Ga2IrRhNi2Ti2 in P-4m2, tetragonal was studied in r2SCAN, where its volume equals 13 Å³/atom.

RuCu2YCeSr2O10 in I4mm, tetragonal was studied in r2SCAN+U, where its volume equals 12 Å³/atom.

Within r2SCAN, SrMgSn(PO4)2 in P-1 is found to have a volume of 15 Å³/atom.

MnK2Cl2F2 in I4/mmm, tetragonal was studied in r2SCAN+U, where its volume equals 21 Å³/atom.

IrRu5W2 in I4/mmm, tetragonal was studied in r2SCAN, where its volume equals 14 Å³/atom.

Within r2SCAN+rVV10, C16H11AgF2N3O2P in P-1 is found to have a volume of 11 Å³/atom.

Within r2SCAN+rVV10, VCrS4 in P-6m2, hexagonal is found to have a volume of 17 Å³/atom.

AlGaAu6Ba2 in C2/m, monoclinic was studied in r2SCAN, where its volume equals 25 Å³/atom.

CuNiSb2 in P-3m1, trigonal was studied in r2SCAN, where its volume equals 18 Å³/atom. In experiments on CuNiSb2 (P-3m1), the volume is 18.26 Å³/atom (diffraction).

Within r2SCAN, NaBeVSe3 in Cmcm is found to have a volume of 20 Å³/atom.

GaBa6Si2 in Immm, orthorhombic was studied in r2SCAN, where its volume equals 41 Å³/atom.

SrBa2 in I4/mmm, tetragonal was studied in r2SCAN, where its volume equals 64 Å³/atom.

Within r2SCAN, SrAg2SiSe2S2 in C2 is found to have a volume of 24 Å³/atom.

Within r2SCAN, Al4Pt4Y3 in Immm, orthorhombic is found to have a volume of 19 Å³/atom.

Within r2SCAN, Al4Ac3Si6 in P-3m1, trigonal is found to have a volume of 23 Å³/atom.

Within r2SCAN+rVV10, C6H4CaN2O5 in P2_1/c, monoclinic is found to have a volume of 11 Å³/atom. When C6H4CaN2O5 (P21/c) is measured, the volume is 11.04 Å³/atom (298 K, diffraction).